compound & space group & case & functional & remark & theoretical band gap [eV] & measured \\
\hline
thenardite-type Cd2SiO4 & - & (001) surface, 5.9 Å film & HSE & - & 2.87 & - \\
Ru2BiO6 & P-31m & (11-20) surface, 5.2 Å film & GGA-PBEsol & - & 0.00 & - \\
Ga3Al2P5 & C2 & - & HSE & - & 2.29 & - \\
Sc2Au3In & P-3m1 & (10-10) surface, 4.1 Å film & HSE & - & 0.00 & - \\
Hf3RuPd2 & P4/mmm & - & r2SCAN+SOC & - & 0.00 & - \\
SbIn3S6 & P2_1/m & - & evGW@r2SCAN & doubtful: the step to a band edge, which was taken from another method's bands, may not hold here & 2.58 & - \\
Rh2AgCu3 & P4/mmm & - & GGA-PBEsol & - & 0.00 & - \\
Mn3Co3Si2 & R3m & (11-20) surface, 3.9 Å film & HSE & - & 0.00 & - \\
SrCoTeO5 & C2/c & (010) surface, 9.4 Å film & HSE & - & 2.59 & - \\
L12 VPd3 & - & - & HSE & - & 0.00 & - \\
Bi2Se3 & C2/m & - & HSE06+D3 & - & 0.93 & Bi2Se3 (R-3m): optical gap 0.29 eV (295 K, onset of interband absorption in infrared transmittance) \\
SnGe2Te3 & P3m1 & free-standing 2D crystal, 2 layers & r2SCAN+rVV10 & - & 0.00 & - \\
TiCo2Al & Imm2 & (100) surface, 6.2 Å film & GGA-PBEsol & - & 0.00 & - \\
CaMg3O8 & R-3 & - & r2SCAN+rVV10 & - & 3.94 & - \\
Pd2CuIn & I4/mmm & (100) surface, 6.1 Å film & HSE & - & 0.00 & - \\
In2AlN2P & Imm2 & (010) surface, 10.0 Å film & HSE & - & 0.00 & - \\